Simulation summary

DFT-PBEsol predicts that orthorhombic InMg5 (Amm2, No. 38) has a V/N of 22.5 A^3/atom.
PET-OMat-S (machine-learned potential) predicts that monoclinic Al3Ir7 (C2/m, No. 12) ((010) biaxial strain, ε = +2%) has a V/N of 14.5 A^3/atom.
DFT-HSE06 predicts that cubic MnCrHf2 (Fm-3m, No. 225) has a V/N of 17.2 A^3/atom.
PET-OMat-S (machine-learned potential) predicts that Ba4Rh2AgAuN2 (I4/mmm) has a V/N of 25.9 A^3/atom.
SevenNet-0 (machine-learned potential) gives tetragonal Al3Co2Mo (P4/mmm, No. 123) (remark: doubtful: it relaxed to a cell whose proportions differ from the given one's by over 8%) a V/N of 13.0 A^3/atom.
SevenNet-l3i5 (machine-learned potential) predicts that tetragonal NiPt2CoFe6 (P4mm, No. 99) has a V/N of 12.6 A^3/atom.
PET-OMat-S (machine-learned potential) gives orthorhombic Ni4Os (Immm, No. 71) a V/N of 11.6 A^3/atom.
PET-MAD-S 1.6 (machine-learned potential) gives monoclinic Ta3HfSi2Ge2 (Pm, No. 6) a V/N of 16.1 A^3/atom.
DFT-PBEsol gives TiNiAl6 (C2) (-2.4% uniaxial strain along [100]) a V/N of 14.6 A^3/atom.
r2SCAN+rVV10+SOC predicts that tetragonal Ga5CoU (P4/mmm, No. 123) ((001) biaxial strain, ε = +0.5%) has a V/N of 16.7 A^3/atom. As measured, unstrained Ga5CoU (P4/mmm) has a volume of 17.24 Å³/atom (diffraction).
DFT-r2SCAN predicts that monoclinic Al3Au7 (C2/m, No. 12) (remark: doubtful: this method may have relaxed the cell to another structure than the given one) has a V/N of 17.3 A^3/atom.
DFT-PBEsol predicts that Hf3AuN (Pm-3m) has a V/N of 16.5 A^3/atom.